According to HSEsol, ordered Cs₂SbBr₁.₅Cl₄.₅ (R3m) has a computed bandgap energy of 0.00 eV.
At the r²SCAN level, Sr₂RhNbO₆ (P2₁/c) shows a computed bandgap energy of 1.46 eV.
According to HSE, CsNa₂I₃ (Immm) has a computed bandgap energy of 4.60 eV.
At the HSE level, PdPt3Se4 (Cmmm) shows a computed bandgap energy of 0.51 eV.
At the DD-r²SCANH level, TiS₃ (P2₁/m) shows a computed bandgap energy of 1.09 eV. In experiments on TiS3 (P21/m), the band gap is 1.3 eV.
At the HSE level, bowieite (Rh₂S₃) shows a computed bandgap energy of 1.15 eV. As measured, Rh2S3 (Pbcn) has a band gap of 0.8 eV (300 K, thermal activation).
At the r²SCAN+D3 level, LuCuTe2 (P3m1) shows a computed bandgap energy of 0.83 eV.
According to r²SCAN, Ca₂LaCu₆ (P6/mmm) has a computed bandgap energy of 0.00 eV.